Simulation summary

Mg2Te3O8 in C2/c, conduction electrons / r2SCAN+SOC / S (300 K, doping 1e+18 cm⁻³) -632 μV/K / S (300 K, doping 1e+19 cm⁻³) -435 μV/K / S (300 K, doping 1e+20 cm⁻³) -249 μV/K / S (300 K, doping 1e+21 cm⁻³) -109 μV/K
Ag2P2O7 in C2/c / r2SCAN / phonon cut-off frequency ν_max 1169 1/cm / highest zone-center longitudinal optical phonon frequency 1169 1/cm / arithmetic mean of the phonon frequencies 454 1/cm / Debye temperature from the first moment of the phonon density of states 871 K / max. phononic bandgap width 140 1/cm / energy of zero-point lattice vibrations 84.5 meV atom⁻¹
potassium plumbate (K2PbO3) in P63/mcm / r2SCAN (remark: without LO-TO splitting) / top zone-centre optical mode 482 1/cm
SrIr2P2 in P3221, at T = 600 K / r2SCAN / 100 × F_cubic/F_harmonic at classical thermal displacements 23 / percent of heat-carrying phonon scattering due to four-phonon processes 6 / coherences' conductivity κC as a percentage of total lattice thermal conductivity 5
LiCa3OsO6 in R-3c, at 300 K / r2SCAN / 100 × F_cubic/F_harmonic at classical thermal displacements 16 / percent of heat-carrying phonon scattering due to four-phonon processes 13 / coherences' conductivity κC as a percentage of total lattice thermal conductivity 20
zirconium pentatelluride (ZrTe5) in Cm / r2SCAN+rVV10 and r2SCAN / Raman shift of the strongest line 80 1/cm / percent area of the most intense Raman band 39 / Raman scattering efficiency S of the strongest mode 620000 ×10⁻⁹ per cm per sr / total Raman scattering efficiency 1.6e+06 ×10⁻⁹ per cm per sr / ⟨ε∞⟩ 21.57
post-perovskite calcium stannate / r2SCAN / temperature coefficient of the valence band edge at 300 K (fixed lattice) 0.52 meV/K / VBM ZPR (fixed lattice) 345 meV / VBM renormalization at 300 K without thermal expansion 428 meV
scheelite-type bismuth arsenate / r2SCAN / cell volume per atom 12.7 A^3/atom [lab value: volume 12.58 Å³/atom (diffraction)]